In experiments on GaSe (R3m), the band gap is 3.5 eV (film, doped, 1 layer, 77 K, Scanning tunnelling spectroscopy). When an ultrathin sheet of γ-GaSe [No. 160] (1L) is calculated with revPBE+D3(BJ), the calculated band gap is 2.2 eV.